potassium hexafluorophosphate (R-3m) | DFT-r2SCAN | ε∞ (r2SCAN): 1.86
MgZr5V4F30 (P-1) | r²SCAN+U | largest site-resolved magnetic moment: 2.25 μB | Js: 0.00 T | energy change from FM to the most stable non-FM ordering: -2 meV per magnetic atom
Tl2MnPdF6 (P4/mmm) | r²SCAN+U fit to orders, Monte Carlo | T_N from exchange constants fitted to spin-configuration energies: 577 K
FeThI5Br (P1) | r²SCAN+U | magnetization M: 0.00 μB per atom
MnPRh (Pnma) | DFT-r2SCAN | largest site-resolved magnetic moment: 3.56 μB | Js: 0.97 T | magnitude of the spin polarisation P at the Fermi energy: 20 % | energy change from FM to the most stable non-FM ordering: 42.3 meV per magnetic atom; vs measured: MnPRh (P-62m): saturation moment per atom 1.067 μB (single crystal, 2 K, SQUID magnetometry)
Cl6MnPd2 (P-31m) | r²SCAN+U+rVV10 | ρ_calc: 4.02 g/cm³ | E_compound − E_competing phases: 51 meV atom⁻¹
CaNiMn2O5 (Pbcm) | r²SCAN+U | mean atomic volume: 10.6 Å^3/atom
PbI2 (Pbcn) | DFT-PBE | E_f: -0.64 eV/atom; vs measured: PbI2 (CdI2 type, P-3m1): formation enthalpy -175 kJ/mol
Mg(BrO3)2 (R-3) | DFT-r2SCAN | magnetization M: 0.00 μB per atom
HgCdTe2 (Pmn21) | r²SCAN+rVV10 | ρ_calc: 7.06 g/cm³ | atomisation energy per atom: 2.08 eV/atom
lutetium oxyfluoride (R-3m) | r²SCAN+D4 | magnetization M: 0.00 μB per atom
Au3IrZn5 (I4mm) | DFT-r2SCAN | E_f: -0.20 eV/atom
Pt3Sb2 (Ibam) | r²SCAN+D4 | E_f: -0.39 eV/atom
cobalt hydroxide fluoride (Pmn2_1) | r²SCAN+U+rVV10 | ρ_calc: 4.38 g/cm³ | E_compound − E_competing phases: -34 meV atom⁻¹
ClPt4Sb3Te (Pm) | DFT-r2SCAN | ρ_calc: 8.76 g/cm³ | E_compound − E_competing phases: 102 meV atom⁻¹ | atomisation energy per atom: 4.17 eV/atom | DOS at EF: 0.35 per eV per atom
BiCaCs (P4/nmm) | HSEsol | theoretical smallest valence-to-conduction band separation at the same k-point: 1.79 eV | ρ_calc: 4.81 g/cm³ | E_compound − E_competing phases: -108 meV atom⁻¹
CdIr2O6 (P-31m) | DFT-r2SCAN | theoretical E_gap: 0.41 eV
K2TeI6 (R-3) | DFT-HSE06 | theoretical E_gap: 2.14 eV; vs measured: K2TeI6 (P21/c): optical gap 1.38 eV (optical)
F6MoNaNi (P321) | r²SCAN+U | mean atomic volume: 13.0 Å^3/atom
BiF6NaSr (P3) | DFT-HSE06 | mean atomic volume: 14.1 Å^3/atom
Br5CsSn2 (I4/mcm) | HSEsol | E_f: -1.13 eV/atom
NbCoRuBe (F-43m) | DFT-r2SCAN | magnetization M: 0.00 μB per atom
AgF3Na4 (P6_3/mmc) | DFT-r2SCAN | magnetization M: 0.00 μB per atom
calcium chromite (Fd-3m) | DFT-r2SCAN | ρ_calc: 4.23 g/cm³ | atomisation energy per atom: 5.57 eV/atom; vs measured: CaCr2O4 (phase not stated): density 4.8 g/cm³ (pycnometry)
MnZn2As2 (P-3m1) | DFT-r2SCAN | mean atomic volume: 18.6 Å^3/atom
Mg3BN3 (P63/m), compare: mixture | BEEF-vdW | formation energy calculated with the BEEF-vdW functional: -0.805 eV/atom | σ(ΔEf) over the BEEF-vdW ensemble: 0.246 eV/atom | ensemble uncertainty of the reaction energy for formation from the competing phases: 26 meV atom⁻¹ | proportion of ensemble members predicting it to be more stable than the competing-phase mixture: 2 %
Na2Ba(O2)2 (I-42d) | DFT-r2SCAN | magnetization M: 0.00 μB per atom
H6LaTh2 (I4/mmm) | r²SCAN+rVV10 | mean atomic volume: 14.0 Å^3/atom
KSbSn (P6_3mc) | the RPA on formation and cohesion (on PBEsol's orbitals) (remark: from white Sn) | RPA formation energy: -0.41 eV/atom
YHfNbO6 (Pc) | DFT-PBE | ρ_calc: 6.87 g/cm³ | atomisation energy per atom: 7.26 eV/atom
MgMnN2 (I-42d) | DFT-r2SCAN | mean atomic volume: 11.5 Å^3/atom
Mg3AsP (P3m1) | DFT-HSE06 | theoretical E_gap: 1.71 eV